Simulation summary

HSE06 hybrid DFT gives KNO$_{2}$W [C2/c] a calculated band gap of 4.26 eV.
r2SCAN+rVV10 predicts that Cd$_{7}$Cl$_{2}$Se$_{6}$ [P$\bar{4}$m2] has a calculated band gap of 1.24 eV.
HSE06 hybrid DFT gives AgS$_{2}$Sb [R$\bar{3}$m] a calculated band gap of 0.59 eV. In the lab, AgS2Sb (phase not stated) shows a band gap of 1.73 eV.
DD-r2SCANH with spin-orbit coupling gives Li3LaAs2 [P-3m1] a calculated band gap of 1.04 eV.
HSE06 hybrid DFT predicts that Cl$_{2}$Sn [P$\bar{3}$m1] has a calculated band gap of 2.84 eV. When Cl2Sn (Pnma) is measured, the band gap is 3.9 eV.
GW (G0W0 from r2SCAN) predicts that ordered W$_{0.5}$Mo$_{0.5}$Se$_{2}$ [Pmm2] (start: r²SCAN) has a calculated band gap of 1.58 eV. Measurements on W0.5Mo0.5Se2 (monolayer, P63/mmc) find an optical gap of 1.57 eV (monolayer, 300 K, photoluminescence).
G0W0 with spin-orbit coupling predicts that BiClO$_{2}$Sr [Cmcm] has a calculated band gap of 4.92 eV. In experiments on it, the band gap is 3.5 eV (powder).
DD-r2SCANH with spin-orbit coupling predicts that KGeBr3 [R3c] has a calculated band gap of 3.00 eV.
HSE06 hybrid DFT predicts that K$_{4}$MgSb$_{2}$ [R$\bar{3}$m] has a calculated band gap of 1.18 eV.
HSE06 hybrid DFT predicts that ordered Mg$_{0.75}$Zn$_{0.25}$O [Cmmm] has a calculated band gap of 5.29 eV.
r2SCAN meta-GGA gives RbSiH3 [R3m] a calculated band gap of 2.89 eV.
r2SCAN meta-GGA gives B$_{4}$BeNi$_{4}$ [P$\bar{4}$m2] a calculated band gap of 0.00 eV.